Calculated properties

Measurements on Nd2CuO4 (I4/mmm) find a = 3.934 Å (T', single crystal). With PBE+D3, we obtain for T′-phase neodymium cuprate an a-axis length of 3.953 angstrom and a c-axis lattice parameter of 12.249 angstrom.
Experiment gives Ru4CeSb12 (Im-3) a = 9.266 Å (filled skutterudite). Calculations on filled skutterudite Ru4CeSb12 with PBE+D3 yield an a-axis length of 9.261 angstrom.
Calculations on monoclinic Nb2Cs3AsSe11 (Cc) with rVV10 yield an a-axis length of 15.411 angstrom, a unit cell dimension b of 13.816 angstrom, a c-axis lattice parameter of 10.271 angstrom and a lattice angle β of 98.71 deg.
As measured, Pd3Ta (I4/mmm) has a = 3.89 Å (TiAl3 type (DO22)). With HSEsol, we obtain for TiAl3-type Pd3Ta an a-axis length of 3.858 angstrom and a c-axis lattice parameter of 7.918 angstrom.
When RuAs2 (Pnnm) is measured, a = 5.428, b = 6.183, c = 2.969 Å (diffraction, on the paper's own axes). Calculations on löllingite-type ruthenium diarsenide with r2SCANh yield an a-axis length of 5.414 angstrom, a unit cell dimension b of 6.185 angstrom and a c-axis lattice parameter of 2.984 angstrom.
Calculations on monoclinic osmium tetroxide (C2/c) with optB86b-vdW yield an a-axis length of 9.375 angstrom, a unit cell dimension b of 4.453 angstrom, a c-axis lattice parameter of 8.541 angstrom and a lattice angle β of 116.58 deg.
When YTaO4 (P2/c) is measured, a = 5.109, c = 5.296 Å (powder, synchrotron X-ray diffraction, on the paper's own axes). Calculations on M'-yttrium tantalate with DFT (r2SCAN) yield an a-axis length of 5.115 angstrom, a unit cell dimension b of 5.459 angstrom, a c-axis lattice parameter of 5.305 angstrom and a lattice angle β of 96.46 deg.
Experimentally, AlCe3 (P63/mmc) has a = 7.04, c = 5.451 Å (α, hexagonal). Calculations on α-AlCe3 with MS2 yield an a-axis length of 6.690 angstrom and a c-axis lattice parameter of 5.293 angstrom.